Formula & Symmetry & Functional & Atomic volume [Å3/atom] & experiment \\
\hline
LiNbO3-type LiUO3 & - & CHGNet 0.3.0 (machine-learned potential) & 13 & - \\
YScZnIn & F-43m, cubic & PBEsol & 22 & - \\
TaMo8 & I4/mmm & r2SCAN+SOC & 16 & - \\
β-gallium(III) nitride & - & PBEsol & 11 & GaN (P63mc): volume = 11.52 Å³/atom (diffraction) \\
PrIr2Ge2 & P4/nmm & MACE-MPA-0 (machine-learned potential) & 19 & - \\
Ba2CN2Br2 & C2/m & PET-MAD-S 1.6 (machine-learned potential) & 27 & - \\
Ag3Br5 & C2/m, monoclinic & r²SCAN & 28 & - \\
Ba4Pd4Li3AgZn4 & R3m, rhombohedral & r2SCAN+D3(BJ)-ATM & 24 & - \\